Calculated properties

crystal; symmetry; system; theory; result; observed
tetragonal MoFeCo6; P4/mmm; -; DFT-r2SCAN; "molybdenum electric field gradient (Vzz) -0.75 ×10²¹ V/m²; η of the EFG at Mo 0.00; unsigned quadrupole coupling constant (QCC) of Mo 0.396 MHz; maximum molybdenum nuclear quadrupole resonance (NQR) frequency 0.119 MHz; iron electric field gradient (Vzz) 0.59 ×10²¹ V/m²; η of the EFG at Fe 0.00"; -
orthorhombic CuMnVO4; Cmcm; -; r2SCAN+U; "AFM ordering temperature (TN) 20 K; mean-field ordering temperature 38 K; TCW -21 K; magnon energy bandwidth 4.1 meV; maximum magnon velocity v_max 1.4 km s⁻¹; lowest magnon velocity 0.63 km s⁻¹"; Néel temperature = 20 K (for Mn, roughly, of the Mn moments, by magnetic susceptibility and heat capacity)
tetragonal TiRh3Ga2; P4/mmm; -; DFT-r2SCAN; volume per atom 13.9 Å³ per atom; -
hexagonal SrRh2Si; P6_3/mmc; -; DFT-r2SCAN; "450 nm reflectance 50 %; 550 nm reflectance 60 %; 633 nm reflectance 59 %; 650 nm reflectance 59 %"; -
rhombohedral Sc8GeP3Se4; R-3m; -; DFT-r2SCAN; "germanium electric field gradient (Vzz) -0.10 ×10²¹ V/m²; η of the EFG at Ge 0.00; unsigned quadrupole coupling constant (QCC) of Ge 0.459 MHz; maximum germanium nuclear quadrupole resonance (NQR) frequency 0.077 MHz; phosphorus electric field gradient (Vzz) 0.17 ×10²¹ V/m²; η of the EFG at P 0.60"; -
CoSiF6·6H2O; P-1; -; r2SCAN+U+rVV10; "single-crystal elastic constant C24 0.9 GPa; single-crystal elastic constant C25 0.8 GPa; single-crystal elastic constant C26 2.3 GPa; single-crystal elastic constant C34 2.7 GPa; single-crystal elastic constant C35 3.4 GPa; single-crystal elastic constant C36 0.1 GPa"; -
tetragonal NiPt6Sn; P4/mmm; Sn-119 Mossbauer data; DFT-r2SCAN; "isomeric shift of Sn referred to CaSnO3 or SnO2 1.38 mm/s; electric quadrupole splitting at the tin nucleus 0.17 mm/s; tin electric field gradient (Vzz) -2.05 ×10²¹ V/m²; η of the EFG at Sn 0.16"; -
Mg4RhPtGe2; P-6m2; -; DFT-r2SCAN; "450 nm reflectance 48 %; 550 nm reflectance 51 %; 633 nm reflectance 52 %; 650 nm reflectance 51 %"; -
tetragonal SmCu2Sn2; P4/nmm; -; DFT-r2SCAN; "tin 5p occupation number per atom 3.1; occupied Sn 5p band centre relative to EF -3.17 eV"; -
monoclinic Pd2RhTe6; C2/m; -; r2SCAN+rVV10; ρ × λ (worst axis) 73.7 ×10⁻¹⁶ Ω m²; -
trigonal CaTi(PO4)2; P-3m1; -; r2SCAN shifted to the HSE06 gap; "refractive index perpendicular to the c axis at 589 nm 1.89; refractive index n in the crystallographic c direction at λ = 589 nm 1.91"; -
monoclinic C14H10O8; C2/c; -; r2SCAN+rVV10; "mh* along c 1.5 m0; hole mass along the b-axis 2.5 m0"; -